Computed values

formula	space group	method	result	measured
BeLiBO3	P63/m, no. 176	r2SCAN meta-GGA	cell volume per atom 8.4 Å^3/atom	BeLiBO3 (P-1): volume = 8.54 Å³/atom (293 K, diffraction)
LiAuZn	P3m1	r²SCAN, for the best-conducting or the mean polarisation	lowest plasmon excitation energy (polarization-averaged or polarized along the best-conducting direction) 10.39 eV	-
zinc thioaluminate	I-4, no. 82	r2SCAN meta-GGA	mass per unit volume 2.82 g cm⁻³; formation energy ΔEcp relative to the most competing phases -23 meV per atom; cohesive energy Ec 4.12 eV per atom	ZnAl2S4 (wurtzite, P63mc): density = 2.65 g/cm³
lithium metaborate	Pnma, no. 62	HSE06 hybrid DFT	calculated minimum direct energy gap 7.04 eV	LiBO2 (P21/c): optical gap = 7.56 eV (vacuum-UV transmission cutoff)